First-principles data

EuTiO3 in Pm-3m by DFT (r2SCAN) → volume 11.9 Å³/atom; vs experiment: volume = 11.91 Å³/atom (diffraction)
O4 Sr1 Te1 in P2₁/c, monoclinic, spin polarization neglected by r2SCAN+rVV10 → volume 15.2 Å³/atom; vs experiment: O4 Sr1 Te1 (Pbcn): volume = 15.40 Å³/atom (295 K, diffraction)
O5 P1 Sb1 in C2/c, monoclinic by DFT (r2SCAN) → volume 12.5 Å³/atom; vs experiment: volume = 12.35 Å³/atom (diffraction)
Ba2 N5 W2 in C2/m, monoclinic by DFT (r2SCAN) → volume 16.9 Å³/atom
Mo1 Ta1 Ti1 in Cm, monoclinic, spin polarization neglected by DFT (r2SCAN) → volume 16.7 Å³/atom
F1 La15 Ni20 O10 P20 in I4, tetragonal, spin polarization neglected by DFT (r2SCAN) → volume 16.2 Å³/atom
B4 Mn1 Mo3 in Pmm2, orthorhombic by DFT (r2SCAN) → volume 9.9 Å³/atom
monoclinic perovskite BiScO₃ by DFT (r2SCAN) → volume 13.8 Å³/atom; vs experiment: BiScO3 (C2): volume = 13.73 Å³/atom (diffraction)
Al1 Sb3 Ti2 in P4̄m2, tetragonal by DFT (r2SCAN) → volume 20.4 Å³/atom
Ba4 Hf1 Sb4 in P4̄3n, cubic by r2SCAN+rVV10 → volume 41.4 Å³/atom
KGd(CO3)2 in C2/c by DFT (r2SCAN) → volume 13.3 Å³/atom
Fe3 Pd4 in C2/m, monoclinic by DFT (r2SCAN) → volume 13.9 Å³/atom
B36 Rh1 Sc8 Ti9 in R3̄m, rhombohedral by DFT (r2SCAN) → volume 9.2 Å³/atom
O6 Pb3 Ti1 in Cmc2₁, orthorhombic by DFT (r2SCAN) → volume 15.5 Å³/atom
Ca3 O7 Zr2 in Cmcm, orthorhombic by DFT (r2SCAN) → volume 13.7 Å³/atom
ZrAuGe2 in P4/mmm by r2SCAN+rVV10 → volume 17.7 Å³/atom
Co2MnAl in Fm-3m by DFT (r2SCAN) → volume 11.3 Å³/atom
Sn(SCN)F in Pnma by r2SCAN+rVV10 → volume 19.4 Å³/atom
Mn1 Pt2 Se6 in P3̄1m, trigonal by r2SCAN+rVV10 → volume 21.1 Å³/atom
BaHo2O4 in Pnma by r2SCAN+rVV10 → volume 15.2 Å³/atom
Ni5 V4 in I4/mmm, tetragonal, spin polarization neglected by DFT (r2SCAN) → volume 11.5 Å³/atom
Bi5 Ga2 O12 in C2/m, monoclinic by DFT (r2SCAN) → volume 13.5 Å³/atom
P2 Se6 Zn2 in C2/m, monoclinic by HSE06+D3 → volume 21.8 Å³/atom
Rh5 Te8 in P3̄m1, trigonal by r2SCAN+rVV10 → volume 23.1 Å³/atom
O7 Sc2 Ti2 in C2/m, monoclinic by DFT (r2SCAN) → volume 12.3 Å³/atom
ordered Mg₀.₂₅Zn₀.₇₅O in Cm, monoclinic by DFT (r2SCAN) → volume 11.8 Å³/atom
F48 Mg1 Ru8 Sr7 in P1, triclinic by DFT (r2SCAN) → volume 13.3 Å³/atom
fluorite-type GdH₂ by DFT (r2SCAN) → volume 12.3 Å³/atom; vs experiment: volume = 12.43 Å³/atom (diffraction)
Ba7 O32 Tl1 W8 in I4̄, tetragonal by B3LYP → volume 17.3 Å³/atom
As1 Pd1 Te1 in P2₁3, cubic by DFT (r2SCAN) → volume 21.5 Å³/atom
Ga3 Pt1 Th1 in I4mm, tetragonal by DFT (r2SCAN) → volume 19.4 Å³/atom
Cu3 Er3 Sb4 in I4̄3d, cubic by DFT (r2SCAN) → volume 21.4 Å³/atom